DFT results

PBEsol predicts that AlCl3 (R-3c) has a calculated density of 2.774 g/cm^3, an average distance from each atom to its closest neighbor of 2.334 Å, an a-axis length of 5.899 Å, a lattice parameter c of 15.89 Å and an avg. NN distance at the Cl site (2 neighbors) of 2.334 Å. Experiment gives AlCl3 (D015, C2/m) a density of 2.44 g/cm³.

PET-OMAD-S (machine-learned potential) predicts that xenotime-type LuAsO4 has a bulk modulus B of 118 GPa.

LAK gives hexagonal La2O2S (+2.4% isotropic strain within the (0001) plane) a me* of 1.01 mₑ.

r²SCAN gives TiSiO4 (I-4m2) an average distance from each atom to its closest neighbor of 1.649 Å and an avg. NN distance at the Ti site (4 neighbors) of 1.801 Å.

revTPSS gives orthorhombic WMoCSi (Pmm2) (remark: doubtful: it includes the strain energy of another functional's geometry) an enthalpy of formation of -0.02 eV per atom.

revTPSS predicts that GaP (+1.6% isotropic strain within the (001) plane) has a hole eff. mass (directional harmonic avg.) of 0.204 mₑ, a strain energy of 3.927 meV atom⁻¹ and a direction-averaged in-plane stress σip (positive for tension) of 2.062 GPa. Measurements on unstrained GaP (sphalerite, F-43m) find a hole mass of 0.67 m_e.

PBE gives rhombohedral NaLiN2O6 (R-3) an atomic volume of 11.5 Å^3/atom.

rVV10 predicts that rocksalt TiC has a density of states N(E) averaged over approximately EF ± 0.2 eV of 0.151 states/eV per atom, an avg. Fermi velocity vF of 5.626 10⁵ m/s, a Drude ħω_p (rms average over x, y and z) of 3.538 eV and a mean ρ0 × λ over crystal directions of 23.79 10⁻¹⁶ Ω m².

MACE-MPA-0 (machine-learned potential) predicts that Zr2TiN3 (P-3m1) has an atomic volume of 11.4 Å^3/atom.

WC predicts that antifluorite Na2O (at 5 GPa) (remark: doubtful) has a hole eff. mass (directional harmonic avg.) of 4.777 mₑ.

LDA gives trigonal ScInYN3 (P3m1) (remark: doubtful: it includes the strain energy of another functional's geometry) an enthalpy of formation of -1.65 eV per atom.

r2SCANh gives PbHgO2 (R-3m) (on the lattice of BaHgO2) a calculated bandgap of 2.56 eV.

PBE+D3(BJ) gives orthorhombic GaAlPSb (Pmm2) (uniaxially strained by -3.6% along [010], zero transverse strain) a calculated bandgap of 0.00 eV.

SevenNet-0 (machine-learned potential) gives hexagonal WMoC2 (P-6m2) an enthalpy of formation of -0.09 eV per atom.

PBEsol predicts that orthorhombic Ta2CSi (Pmm2) (lattice fixed to that of W2CSi) has a density of states N(E) averaged over approximately EF ± 0.2 eV of 0.579 states/eV per atom, an avg. Fermi velocity vF of 3.639 10⁵ m/s, a Drude ħω_p (rms average over x, y and z) of 4.547 eV and a mean ρ0 × λ over crystal directions of 10.18 10⁻¹⁶ Ω m².

LDA gives cubic YPb3 (Pm-3m) an atomic volume of 26.8 Å^3/atom. Measurements on it find a volume of 28.05 Å³/atom (diffraction).

PBEsol gives cubic Sc4Se3S (Pm-3m) an enthalpy of formation of -1.74 eV per atom.

HSE06@PBE gives rhombohedral MgZnO2 (R-3m) a calculated bandgap of 4.47 eV. Experimentally, MgZnO2 (alloy, P63mc) has a band gap of 4.5 eV (film).

TPSS gives orthorhombic NbMo (Cmme) a density of states N(E) averaged over approximately EF ± 0.2 eV of 0.652 states/eV per atom and an avg. Fermi velocity vF of 6.141 10⁵ m/s.

GLLB-SC predicts that trigonal BeZn2S3 (P3m1) (+2% isotropic strain within the (10-10) plane) has a me* of 0.24 mₑ.

PBE predicts that AgLi (I41/amd) has a calculated bandgap of 0.00 eV.

PBEsol predicts that hexagonal Na3Li3Sb2 (P-6m2) has a calculated density of 2.830 g/cm^3, an average distance from each atom to its closest neighbor of 2.923 Å, an a-axis length of 5.022 Å, a lattice parameter c of 8.955 Å, an average distance from Na to its 9 nearest neighbors of 3.177 Å and an average distance from Li to its 9 nearest neighbors of 3.171 Å.

LDA gives ZnO a hole eff. mass (directional harmonic avg.) of 0.509 mₑ. In the lab, it shows a hole mass of 0.59 m_e (overall value).

r²SCAN predicts that hexagonal diamond Si (P63/mmc) has a calculated bandgap of 0.62 eV. In the lab, it shows a band gap of 1.2 eV (4-layer polytype, optical transmission).

PBEsol gives A15 Nb3Ga (Pm-3n) (on the lattice of Nb3Sb) a density of states N(E) averaged over approximately EF ± 0.2 eV of 1.626 states/eV per atom.

PBEsol gives cubic AlP (at 1.5 GPa) a mean phonon thermal conductivity κph at a temperature of 300 K of 88.05 W/m-K and a directionally averaged lattice thermal conductivity at 300 K without isotope scattering of 88.05 W/m-K. In the lab, AlP (sphalerite, F-43m) at ambient pressure shows a thermal conductivity of 92 W/(m K) (300 K).

PBEsol gives tetragonal CaPd2Ge2 (I4/mmm) an atomic volume of 18.4 Å^3/atom.

r²SCAN gives tetragonal InAlP2 (P-4m2) an atomic volume of 23.0 Å^3/atom.

EAM (force field) predicts that Zr2Ag (I4/mmm) (+1.5% biaxial strain in the (001) plane, other dimensions held) (remark: doubtful: it relaxed to a cell whose proportions differ from the given one's by over 8%; without LO-TO splitting) has a top zone-centre optical mode of 168 cm^-1.

PBEsol gives trigonal CdZn2S2Te (P3m1) (remark: without LO-TO splitting) a top zone-centre optical mode of 319 cm^-1.

PBE predicts that Zn4Te3O (P-43m) (remark: doubtful) has a density of states N(E) averaged over approximately EF ± 0.4 eV of 0.142 states/eV per atom.

PBEsol predicts that defect chalcopyrite ZnAl2Se4 has an atomic volume of 23.6 Å^3/atom. In experiments on ZnAl2Se4 (I-4), the volume is 23.58 Å³/atom (diffraction).